Simulation summary

compound; space group; functional; V/N [Å³ per atom]; measured
Hg2Zn3SeTe4; Imm2; SevenNet-0 (machine-learned potential); 31.1; -
LaSO; Cmce; PBE; 19.7; volume = 19.43 Å³/atom (diffraction)
KHS; P21/m; PBEsol; 22.1; -
FeLiO4V; Cmcm; PBEsol; 10.5; -
Bi4InLiSb4Te14; P2/m; LDA; 30.8; -
O6PbRu2Sr; I-42m; PBEsol; 12.0; -
Ga4P3Sb; P-43m; PBEsol; 22.0; -
ScSnGeSbTe5; P3m1; rVV10; 31.7; -
C6Nb3TaV2; C2/m; PET-OMAD-S (machine-learned potential); 10.3; -
Pb2Rh; I4/mcm; PET-OMat-S (machine-learned potential); 23.0; volume = 21.64 Å³/atom (diffraction)
CoFePt2; Pmmm; PBEsol; 13.2; -
cubic scandium nitride; -; r2SCAN; 11.5; volume = 11.46 Å³/atom (diffraction)
Cs2LiNaO4Si; P1; MACE-MPA-0 (machine-learned potential); 18.2; -
AlTa; R-3m; PET-OMat-S (machine-learned potential); 17.4; -
lithium thioantimonite; R-3; PBEsol; 19.5; -
copper chromium disulfide; R3m; MACE-MPA-0 (machine-learned potential); 16.7; volume = 16.35 Å³/atom (diffraction)
BiBr4Cl8Cs4Nb; C2/m; r2SCAN; 35.0; -
Cd2HgSe5Zn2; Cm; Stillinger-Weber (force field); 25.7; -
CoNiSi4; R-3m; LDA; 12.4; -
Cd4SeTe3; P-43m; r2SCAN; 33.6; -
Co6Ge2MgSi4; P3m1; PET-OMat-S (machine-learned potential); 12.3; -
TaTi2W3; P3m1; r2SCAN; 16.4; -
LaNi2Si; R-3m; PBEsol; 16.9; volume = 17.63 Å³/atom (293 K, diffraction)
CuMg2O4Zn; Pm; MACE-MPA-0 (machine-learned potential); 12.7; -